Simulation summary

Compound & Symmetry & System & Functional & Result & measured \\
\hline
In₂GaAlSb₃As & P1 & - & r2SCAN & lattice constant a 6.243 Å; lattice constant b 6.246 Å; lattice constant c 7.598 Å; density 5.262 g/cm³; mean distance to the nearest neighbour 2.597 Å; shortest distance from Al to its first shell of neighbours 2.483 Å & - \\
Ca₅B₃O₉F & Cm & at 8 GPa & r2SCAN & lattice constant a 7.964 Å; lattice constant b 15.65 Å; lattice constant c 3.438 Å; density 3.123 g/cm³; mean distance to the nearest neighbour 1.662 Å; shortest distance from F to its first shell of neighbours 2.304 Å & Ca5B3O9F (Cm): a = 8.129, b = 16.051, c = 3.539 Å (diffraction structure determination, on the paper's own axes) \\
YScCu₂O₂Te₂ & P4mm & - & PBEsol & lattice constant a 3.851 Å; lattice constant c 9.263 Å; density 6.627 g/cm³; mean distance to the nearest neighbour 2.385 Å & - \\
BaCu2GaS4 & I-42m & - & r2SCAN & lattice constant a 6.406 Å; lattice constant c 8.226 Å; density 4.549 g/cm³; mean distance to the nearest neighbour 2.410 Å & - \\